DFT results

Q: What does DFT (PBE) give for trigonal Sc3Co2Ga2P4 (space group P-3m1)?
A: The largest atomic spin magnetic moment is 0.000 μB.

Task: estimate the PBE+U result for LiFeMo2O8 (space group P-1).
Answer: largest atomic spin magnetic moment 4.320 μB
When it is measured, the ordered moment is 4.23 μB (for Fe, 1.5 K, neutron powder diffraction).

Task: estimate the SCAN result for tetragonal rubidium iron tetrafluoride (space group P4/mmm).
Answer: largest atomic spin magnetic moment 4.198 μB

Q: What does DFT (LDA) give for Na2Mn2AsSb (space group P4mm) (-1.5% biaxial strain in the (001) plane)?
A: The largest atomic spin magnetic moment is 3.833 μB.